Computed values

Crystal	Symmetry	expt.	Theory	Remark	Volume [Å³/atom]
Ni5In3Sn2	Cmcm	-	PET-OMat-S (machine-learned potential)	-	16.4
MnFe2Co	P-6m2	-	MEAM (force field)	-	11.7
Co3PtNi3	P63/m	-	EAM (force field)	-	11.3
DyMoB4	Pbam	-	GGA-PBEsol	-	10.3
Mn5Fe3Co4Si4	P-43m	-	PET-OMat-S (machine-learned potential)	-	11.0
Hf4ZnGa	P4/mcc	-	PET-OMat-S (machine-learned potential)	-	19.7
Ta	Im-3m	volume 18.01 Å³/atom (diffraction)	r²SCAN+D3(BJ)-ATM+SOC	-	17.9
Ba2HgAsSb	P21/m	-	PET-OMat-S (machine-learned potential)	-	37.9
Cs4Cl3F	Pm-3m	-	GGA-PBEsol	-	38.2
CaGa3Al	I4mm	-	r2SCAN meta-GGA	-	20.2
Rb2NaRuF6	Fm-3m	-	SevenNet-0 (machine-learned potential)	-	16.3
CdHg3Mg4S2Se6	Cm	-	HSE06 hybrid DFT	-	26.9
BiGaO3	Pnma	-	HSE06 hybrid DFT	-	11.6
Ta5Au	Cmmm	-	GGA-PBEsol	-	17.4
ZrTiMoO6	P1	-	GGA-PBEsol	-	10.5
AgZnAsO4	I-4	-	GGA-PBEsol	-	14.5
Ta2Nb2Pt5	Immm	-	r2SCAN meta-GGA	-	16.3
Ca2SiO4	C2/c	Ca2SiO4 (P21/c): volume 12.36 Å³/atom (diffraction)	HSE06 hybrid DFT	-	13.6
Ba3Mo2O9	R-3c	-	HSE06 hybrid DFT	-	14.8
Ca3PBr2Cl	P4/mmm	-	HSE06 hybrid DFT	-	28.2
Cs2SeTe2	Cmc21	-	MACE-MPA-0 (machine-learned potential)	doubtful: it relaxed to a cell whose proportions differ from the given one's by over 8%	47.7
ordered GaSe0.25S0.75	Cm	-	DFT-LDA	-	21.4
Sc5Co4Pd	P4/mmm	-	GGA-PBEsol	-	15.1
Cs2TaBr2Cl2I2	Fmmm	-	GGA-PBEsol	-	35.3
MgBeCd2Te4	Cm	-	r2SCAN meta-GGA	-	31.5
NaO2Cl	C2/c	-	GGA-PBEsol	-	15.0
Ba2SrCaTe4	P2/m	-	TPSS	-	39.5
Y3Sc2InN6	Pmm2	-	GGA-PBEsol	-	13.0
FrInO2	I-42d	-	GGA-PBEsol	-	21.3
Sc2Zr3Ti3P4	Pmm2	-	HSE06 hybrid DFT	-	16.9
ordered CdSe0.5S0.5	P3m1	-	r2SCAN meta-GGA	-	27.2
ScIn2Al2N5	Cm	-	PET-MAD-S 1.6+D3(BJ) (machine-learned potential)	-	13.0